As4Rh6Sr (I4/mmm, #139) | r2SCAN meta-GGA | formation enthalpy: -0.7 eV/atom
VMnFeAl (F-43m) | r2SCAN meta-GGA | formation enthalpy: -0.3 eV/atom
double perovskite Ba2BiO6Y (Fm-3m, #225) | r2SCANh | formation enthalpy: -2.7 eV/atom
NiSnSr8 (P-6m2, #187) | r2SCAN meta-GGA | formation enthalpy: -0.1 eV/atom
Li5SiP3 (Imm2) | LAK | formation enthalpy: -0.7 eV/atom
AsAu2Sr2Zn (Pmma, #51) | r2SCAN meta-GGA | formation enthalpy: -0.8 eV/atom
ClO4Sb3 (P2/c, #13) | r2SCAN+rVV10 | formation enthalpy: -1.4 eV/atom
Cu4LaScSi4 (P4/mmm, #123), no spin | r2SCAN meta-GGA | formation enthalpy: -0.5 eV/atom
CrK3S4 (Fmm2, #42) | r2SCAN meta-GGA | formation enthalpy: -1.1 eV/atom
NbO(PO4) (C2) | r2SCAN+rVV10 | formation enthalpy: -2.7 eV/atom
F6FeNi (P4/mmm, #123) | r2SCAN+U | formation enthalpy: -2.2 eV/atom
O10Si3Ti2 (Fdd2, #43) | r2SCAN meta-GGA | formation enthalpy: -3.0 eV/atom
PdScZn (Cmcm, #63) | r2SCAN meta-GGA | formation enthalpy: -0.7 eV/atom
RbCaAs (P-6m2) | r2SCAN meta-GGA | formation enthalpy: -0.8 eV/atom
UPdAs (P63/mmc) | r2SCAN meta-GGA | formation enthalpy: -0.9 eV/atom
F4HgNa (I-4m2, #119) | HSE06 hybrid DFT | formation enthalpy: -1.6 eV/atom
samarium bismuthide (SmBi) (Fm-3m, #225) | r2SCAN+rVV10 | formation enthalpy: -1.2 eV/atom; vs measured: formation enthalpy -215.9 kJ/mol (powder, 300 K, direct isoperibolic reaction calorimetry)
A15 Mo3Re | r2SCAN meta-GGA | formation enthalpy: 0.0 eV/atom
PdPtSc2 (Fm-3m, #225) | DFT (PBE) | formation enthalpy: -1.1 eV/atom
Au3In10 (Pm-3m, #221) | r2SCAN meta-GGA | formation enthalpy: -0.1 eV/atom
CCsO4Pb (Cm, #8) | r2SCAN meta-GGA | formation enthalpy: -1.5 eV/atom
popovite (As2Cu5O10) | r2SCAN meta-GGA | formation enthalpy: -1.0 eV/atom
CdK2O2 (Ibam, #72) | r2SCAN meta-GGA | formation enthalpy: -1.3 eV/atom
CeInSc2 (P4/mmm, #123) | DFT (PBE) | formation enthalpy: -0.2 eV/atom
CoI4K2 (P21, #4) | r2SCAN+U | formation enthalpy: -1.1 eV/atom
Ba2O6OsZn (Fm-3m, #225) | r2SCAN meta-GGA | formation enthalpy: -2.1 eV/atom
GeTa7 (Im-3m, #229) | DFT (PBE) | formation enthalpy: -0.1 eV/atom
EuHf2LaN4 (R-3m, #166) | r2SCAN meta-GGA | formation enthalpy: -1.8 eV/atom
Pb2OIF (Cmme) | r2SCAN meta-GGA | formation enthalpy: -1.6 eV/atom
EuP2Rh2 (I4/mmm, #139) | r2SCAN meta-GGA | formation enthalpy: -1.1 eV/atom
As4KNi2 (I4/mmm, #139) | DFT (PBE) | formation enthalpy: -0.2 eV/atom
Se4TiZn2 (I-42m, #121) | HSE06+D3 | formation enthalpy: -0.8 eV/atom